PBEsol predicts that Ge3Si11 (R3m, no. 160) (uniaxial strain ∥ [0001]: +1%, transverse dimensions constant) has a strain energy E_s of 1.085 meV per atom and a σ (uniaxial, tension positive) of 1.741 GPa.

PET-OMAD-S (machine-learned potential) predicts that Nb2Cr2CN (P4mm) (-1.5% uniaxial strain along [100]) has an average volume per atom of 11.1 Å3/atom.

PBE gives B1 aluminum antimonide an average DOS within approximately ±0.4 eV of the Fermi level of 0.538 states/eV per atom.

PBEsol gives Li2Si (R-3m) (-3% uniaxial strain along [0001]) a ⟨ε_⊥⟩ of 0.290 %.

HSE06 gives a 2D sheet of Sb4S3Se3 (biaxial in-plane strain ε = +2%) (remark: doubtful) an E_vac − E_VBM of 6.11 eV.

PBE+D2 gives Be3CS (P3m1, no. 156) (biaxially strained by -3.6% in the (0001) plane) a calculated E_g (direct) of 1.987 eV.

PBEsol predicts that yttrium scandium aluminum nitride (YScAlN3) (P3m1, no. 156) (biaxially strained by +0.5% in the (0001) plane) has a strain energy E_s of 0.730 meV per atom and a ⟨σ_∥⟩ (tension positive) of 2.251 GPa.

PBEsol predicts that magnesium cadmium telluride (MgCd2Te3) (P3m1, no. 156) (constrained to the MgZn2Te3 lattice) has a conduction-band effective mass of 0.11 m₀.

PBE predicts that ilmenite-type magnesium metastannate (R-3, no. 148) has a harmonic average of the effective mass of holes over crystal directions of 1.940 m₀.

GW (G0W0@PBE) predicts that zirconium platinum sulfide (ZrPtS4) (P2/m, no. 10) (+2% axial strain in the [001] direction) has a calculated electronic band gap of 1.24 eV.

PBE+U gives yttrium silver manganese oxide (YAgMnO4) (Pbcm, no. 57) a unit-cell edge length a of 12.50 Å, a unit-cell parameter b of 5.381 Å and a unit-cell parameter c of 5.230 Å.

AM05 gives ZrSiC2 (P6_3mc, no. 186) a formation energy per atom of 0.02 eV per atom.

LDA gives potassium tantalum niobium oxide (K2TaNbO6) (P4/mmm, no. 123) (under an applied pressure of 15 GPa) an average volume per atom of 11.6 Å3/atom.

PBEsol gives Ba3BPO3 (P63/mmc) an average volume per atom of 21.6 Å3/atom. Measurements on it find a volume of 22.13 Å³/atom (diffraction).

PBE+D3(BJ) predicts that ZnO (zinc oxide) (P6_422, no. 181) (remark: without LO-TO splitting) has a highest Γ-point phonon frequency of 551 cm⁻¹. When ZnO (P63mc) is measured, the highest zone-centre phonon is 552 cm⁻¹ (the silent B1 mode, at 10 K, by inelastic neutron scattering, on a single crystal).

LDA (VWN) gives the Ni-Fe compound NiFe (Pmmn, no. 59) (biaxially strained by +2% in the (001) plane) a magnetic moment per atom of 1.55 Bohr magnetons per atom. Experiment gives unstrained Fe0.5Ni0.5 (alloy, Fm-3m) a saturation moment per atom of 1.56 μB (single crystal, 300 K, disordered, volume magnetization).

PBE gives In4P2AsSb (Pm, no. 6) (remark: doubtful: it includes the strain energy of another functional's geometry) a formation energy per atom of -0.18 eV per atom.

PBEsol predicts that copper zinc tin oxide (Cu2ZnSnO4) (P-3m1, no. 164) (biaxially strained by -1.6% in the (0001) plane) (remark: doubtful) has a magnetic moment per atom of 0.07 Bohr magnetons per atom.

PBEsol predicts that cadmium zinc oxide (CdZnO2) (P3m1, no. 156) (remark: doubtful) has a single-crystal elastic constant C44 of 17.69 GPa, a ν_VRH of 0.405, a longitudinal sound speed in the polycrystalline material of 4.874 km s⁻¹, a transverse sound velocity v_t of the polycrystalline aggregate of 1.952 km s⁻¹ and an elastic-constant Debye temperature T_D of 273.9 K.

PBE predicts that AlGa4PAs4 (Cm, no. 8) has a ρ of 4.577 g cm⁻³, a nearest-neighbor distance averaged over all atoms of 2.446 Å, a unit-cell edge length a of 13.35 Å, a unit-cell parameter b of 4.031 Å, a unit-cell parameter c of 9.862 Å and a conventional unit-cell parameter β of 119.5 °.

SevenNet-0 (machine-learned potential) predicts that mercury beryllium sulfide (HgBe3S4) (Cm, no. 8) (remark: without LO-TO splitting) has a highest Γ-point phonon frequency of 534 cm⁻¹.

r2SCAN+D3(BJ) gives PtPdTe2S2 (Pm, no. 6) (biaxially strained by -1.6% in the (001) plane) an average volume per atom of 21.0 Å3/atom.

PBEsol predicts that a sheet of VNbS4 (+2% biaxial strain in its plane) (remark: doubtful) has a vacuum work function of 5.97 eV.

r2SCAN gives RbC8 (rubidium graphite) (Fddd, no. 70) (remark: doubtful) an average DOS within approximately ±0.4 eV of the Fermi level of 0.175 states/eV per atom.

PBEsol gives ABW-type CsAlSiO4 ([010], [001] shear strain component = +1.2%) a nearest-neighbor distance averaged over all atoms of 1.853 Å, a shortest Al–X distance (X in the first shell) of 1.742 Å and a longest Al–X distance (X = first-shell neighbor) of 1.772 Å.

PBE gives Ni2B (dinickel boride) (I4/mcm, no. 140) (constrained to the Fe2B lattice) an average DOS within approximately ±0.2 eV of the Fermi level of 0.634 states/eV per atom.

PBEsol gives the Re-Ag-In compound Re2AgIn (P4/mmm, no. 123) an average volume per atom of 16.2 Å3/atom.

MACE-MPA-0 (machine-learned potential) gives Ta2AlC MAX phase an average volume per atom of 14.4 Å3/atom.

PBE gives CaTiO2S (P4/mmm, no. 123) a conduction-band effective mass of 0.46 m₀.

PBEsol gives tungsten molybdenum oxide (W2MoO9) (Cmmm, no. 65) (remark: without LO-TO splitting) a highest Γ-point phonon frequency of 964 cm⁻¹.

HSE06@PBE predicts that LiGaS2 (lithium thiogallate) (P2_1, no. 4) (+3.6% axial strain in the [100] direction) has a calculated electronic band gap of 3.35 eV. When unstrained LiGaS2 (Pna21) is measured, the band gap is 4.15 eV.

PBEsol gives CuPt-ordered InGaSb2 (R3m) a unit-cell edge length a of 4.467 Å, a unit-cell parameter c of 21.94 Å, a ρ of 5.624 g cm⁻³, a nearest-neighbor distance averaged over all atoms of 2.694 Å, a shortest In–X distance (X in the first shell) of 2.777 Å and a longest In–X distance (X = first-shell neighbor) of 2.818 Å.